* CuNi8Rh15O32 [Cm]: r2SCAN+U (remark: the magnetic order is undecided) maximum local magnetic moment 1.64 μ_B, magnetization 0.04 T, min(E_non-FM) − EFM -8 meV per magnetic atom
* V₄MgO₁₀ [P1̄, No. 2]: r2SCAN (remark: the magnetic order is undecided) maximum local magnetic moment 0.71 μ_B, magnetization 0.13 T, min(E_non-FM) − EFM 0.0 meV per magnetic atom
* Ta₂MnZn₂O₈ [C2/c, No. 15]: r2SCAN maximum local magnetic moment 4.17 μ_B, magnetization 0.00 T, min(E_non-FM) − EFM -9 meV per magnetic atom
* cubic perovskite NpBaO₃: r2SCAN+rVV10 maximum local magnetic moment 2.55 μ_B, magnetization 0.00 T
* CoYAsO [P4/nmm, No. 129]: r2SCAN (remark: the magnetic order is undecided) maximum local magnetic moment 0.59 μ_B, magnetization 0.11 T, absolute spin polarisation at the Fermi level 35 %, min(E_non-FM) − EFM 0.0 meV per magnetic atom
* Mo13O33 [P1]: r2SCAN+U (remark: the magnetic order is undecided) maximum local magnetic moment 1.30 μ_B, magnetization 0.00 T
* InNiCe [P6̄2m, No. 189]: r2SCAN (remark: the magnetic order is undecided) maximum local magnetic moment 0.81 μ_B, magnetization 0.12 T, absolute spin polarisation at the Fermi level 50 %, min(E_non-FM) − EFM 0.0 meV per magnetic atom
* MnScSi₂ [Pbam, No. 55]: r2SCAN maximum local magnetic moment 2.40 μ_B, magnetization 0.00 T, absolute spin polarisation at the Fermi level 0.00 %, min(E_non-FM) − EFM -59 meV per magnetic atom
* NiSi35C36 [P3m1]: r2SCAN (remark: the magnetic order is undecided) maximum local magnetic moment 1.07 μ_B, magnetization 0.03 T, absolute spin polarisation at the Fermi level 100 %, min(E_non-FM) − EFM 0.0 meV per magnetic atom
* Ce₃O₂Se₃ [I4/mmm, No. 139]: r2SCAN (remark: the magnetic order is undecided) maximum local magnetic moment 0.74 μ_B, magnetization 0.13 T, absolute spin polarisation at the Fermi level 98 %, min(E_non-FM) − EFM 1 meV per magnetic atom
* beta-tungsten oxide (W₁₀O₂₉): r2SCAN+U+rVV10 (remark: the magnetic order is undecided) maximum local magnetic moment 0.09 μ_B, magnetization 0.00 T, absolute spin polarisation at the Fermi level 14 %, min(E_non-FM) − EFM 4 meV per magnetic atom
* EuMgPd [Pnma]: r2SCAN+rVV10 (remark: the magnetic order is undecided) maximum local magnetic moment 6.81 μ_B, magnetization 1.20 T, absolute spin polarisation at the Fermi level 43 %, min(E_non-FM) − EFM 2 meV per magnetic atom
* In₃Co₂Hf₃ [Cmcm, No. 63]: r2SCAN (remark: the magnetic order is undecided) maximum local magnetic moment 0.38 μ_B, magnetization 0.00 T, absolute spin polarisation at the Fermi level 0.00 %, min(E_non-FM) − EFM -1 meV per magnetic atom
* MnWO4 [P2/c]: r2SCAN+rVV10 maximum local magnetic moment 4.05 μ_B, magnetization 0.00 T, min(E_non-FM) − EFM -25 meV per magnetic atom; vs measured: ordered moment = 4.6 μB (for Mn, at a low temperature, by neutron powder diffraction, on a polycrystal)
* RbFeBP₂O₉H [P2₁/c, No. 14]: r2SCAN+U maximum local magnetic moment 4.04 μ_B, magnetization 0.00 T, min(E_non-FM) − EFM -13 meV per magnetic atom
* Zn₂Os₂B [Cmcm, No. 63]: r2SCAN (remark: the magnetic order is undecided) maximum local magnetic moment 0.18 μ_B, magnetization 0.00 T, absolute spin polarisation at the Fermi level 0.00 %, min(E_non-FM) − EFM -1 meV per magnetic atom